DFT results

According to r²SCAN, NaAg3Sr2S4 [Cm, No. 8] has a computed Eg of 1.58 eV. According to PET-MAD-S 1.6 (machine-learned potential), CdHg3SSeTe2 [Cm, No. 8] has a K0 of 44 GPa. According to vdW-DF-C09, Ag2FeVS4 [Amm2] (on the lattice of Ag2FeSnS4) has a maximum site-projected spin moment of 3.167 μB. According to HSE, BaCa2O3 [Immm, No. 71] (remark: without LO-TO splitting) has a highest phonon wavenumber at q = 0 (without LO–TO splitting) of 397 cm-1. According to DFT-LDA, Ca3CdF4Cl4 [Pm, No. 6] (remark: doubtful) has an orientationally averaged effective hole mass (harmonic average) of 1.934 m0. According to r²SCAN, CaCoOS [Cmc21] (+1.5% shear strain between [010] and [100]) has a maximum zone-centre phonon frequency ω_max of the modelled cell of 646.1 cm-1, a maximum site-projected spin moment of 2.253 μB, a strain energy per atom of 0.459 meV atom⁻¹ and a shearing stress (τ) of 0.590 GPa. In the lab, unstrained CaCoOS (P63mc) shows an ordered moment of 2.72 μB (for Co, 8 K, neutron powder diffraction). According to HSE, ordered MgS0.2Se0.8 [Immm, No. 71] (under 6 GPa pressure) has a computed Eg of 2.85 eV. According to DFT-LDA, Ag2GeS2Te [Imm2, No. 44] has a volume of 23.8 A^3/atom. At the r²SCAN level, InBSb2 [P-4m2, No. 115] (-1.6% [001] uniaxial strain) shows a density of states within about 0.2 eV of the Fermi energy of 0.073 states/eV per atom, a strain energy per atom of 1.776 meV atom⁻¹ and a uniaxial stress (tension positive) of -1.369 GPa. According to HSE, beta-cristobalite SiO2 [I-42d] (+3% uniaxial strain along [100]) has a computed minimum direct band gap of 7.413 eV. Experiment gives unstrained SiO2 (P42/mnm) an optical gap of 8.75 eV (single crystal, 290 K, optical absorption threshold). At the r²SCAN level, TiTaNb2C2 [P3m1] shows a lattice constant a of 3.107 Å, a c-axis lattice parameter of 9.886 Å, a mass density of 8.815 g/cc and a mean distance to the closest neighbouring atom of 2.175 Å. At the GGA-PBEsol level, 9R-BaRuO3 [R-3m, No. 166] (+1.6% [0001] uniaxial strain) shows a minimum optical phonon frequency ω_min at the Γ point (imaginary modes negative) of 48.31 cm-1. At the r²SCAN level, Ca2SiF8 [C2/m, No. 12] shows a ΔHf of -3.88 eV per atom. According to r²SCAN, Sr4AuGa [P4/mmm, No. 123] has a ΔHf of -0.42 eV per atom. According to optB86b-vdW, LiIrBi2O6 [R3, No. 146] (-3.6% (11-20) biaxial strain, out-of-plane dimension fixed) has a density of states within about 0.2 eV of the Fermi energy of 0.491 states/eV per atom. According to HSE, Y2TeH4 [R-3m, No. 166] (remark: doubtful) has an orientationally averaged effective hole mass (harmonic average) of 0.156 m0. At the r²SCAN level, Sr4Y3Sc5O16 [Pm, No. 6] shows a computed Eg of 4.05 eV. According to r²SCAN, CaGeF6 [R-3, No. 148] (at the lattice parameters of SrGeF6) has an εs of 4.9. According to HSEsol, ordered Ga0.75Al0.25Sb [Amm2, No. 38] (+2.4% axial strain along [001] at fixed cross-section) has a computed Eg of 0.81 eV. According to DSH+SOC, Pb2MgS2Se [P-3m1, No. 164] has a computed Eg of 0.53 eV. According to r²SCAN, BaZnGa2Al [I-4m2, No. 119] (-1% [001] uniaxial strain) has a minimum optical phonon frequency ω_min at the Γ point (imaginary modes negative) of 73.87 cm-1. According to mBEEF, TaTiCN [Pmn21, No. 31] (remark: doubtful: it includes the strain energy of another functional's geometry) has a ΔHf of -1.02 eV per atom. At the HISS+SOC level, AgSn [Cmcm, No. 63] (remark: doubtful: it relaxed to a cell whose proportions differ from the given one's by over 8%) shows a density of states within about 0.2 eV of the Fermi energy of 0.315 states/eV per atom and a Fermi velocity averaged over the Fermi surface of 11.03 10⁵ m/s. According to r²SCAN, GaSc2In3N6 [P3m1] has a ΔHf of -0.69 eV per atom. According to GGA-PBEsol, ordered Sn3.5Si2.5C [R3m, No. 160] has a ΔHf of 0.48 eV per atom. According to GGA-PBEsol, HfFeIrTl [F-43m, No. 216] has a ΔHf of -0.11 eV per atom. According to PBEsol+DMFT, Co8N [Fm-3m, No. 225] (under +4.5% shear between [001] and [110]) has a largest paramagnetic-state d-shell local moment at long times of 1.264 μB, a maximum equal-time d-shell moment of 1.773 μB and a quasiparticle mass enhancement factor m*/mb of 2.498. At the DFT-LDA level, NbCoSi [F-43m] shows a minimum optical phonon frequency ω_min at the Γ point (imaginary modes negative) of 298.3 cm-1. At the HSE level, Co2ZrGe2 [I4/mmm] shows a computed Eg of 0.00 eV. At the HSE level, Pt5Mg [P4/mmm] shows a volume of 15.2 A^3/atom. At the MACE-MPA-0 (machine-learned potential) level, Pb2Zn2S3Te [Pm, No. 6] shows a K0 of 38 GPa. At the HSE12 level, SrPbF4 [R-3m, No. 166] shows a computed Eg of 6.31 eV.